First-principles data

Ga1 N2 Y1 [No. 123] was studied in AM05 (remark: doubtful), where its mean density of states in a window of roughly ±0.2 eV centred on EF equals 0.140 states/eV per atom.
Within DFT (r2SCAN), L21 MnFe2Al (remark: not the ground state; doubtful) is found to have a mean density of states in a window of roughly ±0.2 eV centred on EF of 1.113 states/eV per atom and a spin polarization near EF of -40.52 %.
Be2 Ge2 Pb1 [No. 129] (+3% uniaxial strain along [100]) was studied in PW91 (remark: doubtful: the k-mesh, or the interpolation on it, may be too coarse), where its mean density of states in a window of roughly ±0.2 eV centred on EF equals 0.196 states/eV per atom.
Within PBE+D3(BJ), S1 Se1 Ti1 [No. 156] is found to have a mean density of states in a window of roughly ±0.2 eV centred on EF of 0.252 states/eV per atom and an average Fermi velocity of 3.671 10⁵ m/s.
Within DFT (PBE), Cu1 Ru2 [No. 225] is found to have a mean density of states in a window of roughly ±0.2 eV centred on EF of 1.430 states/eV per atom and an average Fermi velocity of 3.575 10⁵ m/s.
Br1 Cd1 I1 [No. 129] (on the lattice of PbIBr) was studied in PW91 (remark: doubtful), where its mean density of states in a window of roughly ±0.2 eV centred on EF equals 0.176 states/eV per atom.
B2 N1 P1 [No. 164] was studied in r²SCAN+rVV10, where its mean density of states in a window of roughly ±0.2 eV centred on EF equals 0.269 states/eV per atom and its average Fermi velocity equals 10.27 10⁵ m/s.
Fe7 Pt1 [No. 65] was studied in DFT (PBEsol), where its mean density of states in a window of roughly ±0.2 eV centred on EF equals 0.657 states/eV per atom, its spin polarization near EF equals -10.61 % and its largest atomic spin magnetic moment equals 2.651 Bohr magnetons.
Within DFT (PBEsol), Hf1 N3 Nb1 Zr1 [No. 44] (-2% uniaxial strain along [100]) is found to have a mean density of states in a window of roughly ±0.2 eV centred on EF of 0.324 states/eV per atom, an E(ε) − E(0) of 5.364 meV/atom and a σ (uniaxial, tension positive) of -7.694 GPa.
Within DFT (PBE), B2 Fe1 Ni3 [No. 42] (+1.5% biaxial strain in the (100) plane, other dimensions held) is found to have a mean density of states in a window of roughly ±0.2 eV centred on EF of 0.821 states/eV per atom, a spin polarization near EF of -30.87 %, a largest atomic spin magnetic moment of 2.037 Bohr magnetons, an E(ε) − E(0) of 6.723 meV/atom and a mean biaxial stress (tension positive) of 7.744 GPa.
Within DFT (PBE), C54 titanium disilicide (-1.2% uniaxial strain along [100]) is found to have a mean density of states in a window of roughly ±0.2 eV centred on EF of 0.357 states/eV per atom.
Fe2RhCo [Cmmm] (+0.5% biaxial strain in the (100) plane) was studied in DFT (PBE), where its mean density of states in a window of roughly ±0.2 eV centred on EF equals 0.825 states/eV per atom, its spin polarization near EF equals -67.11 % and its largest atomic spin magnetic moment equals 3.011 Bohr magnetons.
Co4 Pd1 Pt3 [No. 47] (at 4 GPa) was studied in DFT (PBEsol), where its mean density of states in a window of roughly ±0.2 eV centred on EF equals 1.106 states/eV per atom, its spin polarization near EF equals -62.89 % and its largest atomic spin magnetic moment equals 1.806 Bohr magnetons.
Within WC, cubic perovskite lanthanum cobaltate (at 2.5 GPa) is found to have a mean density of states in a window of roughly ±0.2 eV centred on EF of 0.835 states/eV per atom and a spin polarization near EF of -80.01 %.
Within revPBE, Cu1 Mn1 Pt1 [No. 156] (remark: not the ground state) is found to have a mean density of states in a window of roughly ±0.2 eV centred on EF of 0.777 states/eV per atom, an average Fermi velocity of 4.051 10⁵ m/s, a spin polarization near EF of -34.78 % and a largest atomic spin magnetic moment of 3.374 Bohr magnetons.
L21 Ru2FeSi (on the lattice of Ru2GeSi) was studied in DFT (r2SCAN) (remark: doubtful), where its mean density of states in a window of roughly ±0.2 eV centred on EF equals 0.473 states/eV per atom.
Pb1 S2 Te2 W1 [No. 156] was studied in rev-vdW-DF2, where its mean density of states in a window of roughly ±0.2 eV centred on EF equals 0.582 states/eV per atom.
Cd1 Cu1 Sb1 [No. 216] was studied in DFT (r2SCAN), where its mean density of states in a window of roughly ±0.2 eV centred on EF equals 0.282 states/eV per atom and its average Fermi velocity equals 8.362 10⁵ m/s.
Ag1 Au4 In1 [No. 146] (+2% biaxial strain in the (0001) plane) was studied in DFT (PBEsol), where its mean density of states in a window of roughly ±0.2 eV centred on EF equals 0.325 states/eV per atom and its mean biaxial stress (tension positive) equals 2.948 GPa.
C4 Mo1 Nb1 W2 [No. 25] (on the lattice of CrW2NbC4) was studied in SCAN, where its mean density of states in a window of roughly ±0.2 eV centred on EF equals 0.326 states/eV per atom.
Re1 S1 Se1 [No. 187] was studied in DFT (LDA), where its mean density of states in a window of roughly ±0.2 eV centred on EF equals 0.768 states/eV per atom.
Within DFT (LDA), Fe1 Mo1 P2 [No. 164] is found to have a mean density of states in a window of roughly ±0.2 eV centred on EF of 0.567 states/eV per atom and an average Fermi velocity of 3.328 10⁵ m/s.
Au1 Zn1 [No. 194] (on the lattice of AuSn) was studied in DFT (PBEsol), where its mean density of states in a window of roughly ±0.2 eV centred on EF equals 0.251 states/eV per atom.
Sr2ZrRuO6 [P4/mmm] (at 2 GPa) was studied in AM05, where its mean density of states in a window of roughly ±0.2 eV centred on EF equals 0.416 states/eV per atom and its largest atomic spin magnetic moment equals 0.926 Bohr magnetons.
Within DFT (PBE), Be5 Sc1 [No. 191] (-1.5% biaxial strain in the (0001) plane) is found to have a mean density of states in a window of roughly ±0.2 eV centred on EF of 0.285 states/eV per atom.
HfTa4C5 [Immm] (+1% uniaxial strain along [001]) was studied in DFT (PBEsol), where its mean density of states in a window of roughly ±0.2 eV centred on EF equals 0.272 states/eV per atom.
Mn3Ir [P63/mmc] (+2.4% biaxial strain in the (10-10) plane) was studied in DFT (PBE), where its mean density of states in a window of roughly ±0.2 eV centred on EF equals 1.155 states/eV per atom, its E(ε) − E(0) equals 22.59 meV/atom and its mean biaxial stress (tension positive) equals 12.44 GPa.
Within DFT (r2SCAN), L12 PtCu3 is found to have a mean density of states in a window of roughly ±0.2 eV centred on EF of 0.404 states/eV per atom.
Within optB88-vdW, C2 Ge1 Si3 [No. 44] is found to have a mean density of states in a window of roughly ±0.2 eV centred on EF of 0.134 states/eV per atom.
NaSb [P4/mmm] (on the lattice of NaBi) was studied in DFT (PBE), where its mean density of states in a window of roughly ±0.2 eV centred on EF equals 0.369 states/eV per atom and its average Fermi velocity equals 10.75 10⁵ m/s.
Within DFT (PBEsol), titanium monoaluminide (TiAl) [No. 10] (+3% shear strain between [001] and [010]) is found to have a mean density of states in a window of roughly ±0.2 eV centred on EF of 0.713 states/eV per atom, an E(ε) − E(0) of 4.331 meV/atom and a τ of 2.878 GPa.
Within DFT (PBE), O3 Ti1 Y1 [No. 156] (at 10 GPa) is found to have a mean density of states in a window of roughly ±0.2 eV centred on EF of 0.383 states/eV per atom, a spin polarization near EF of 95.35 % and a largest atomic spin magnetic moment of 0.863 Bohr magnetons. Experiment gives O3 Ti1 Y1 (Pnma) at ambient pressure an ordered moment of 0.753 μB (for Ti, 2 K, neutron powder diffraction).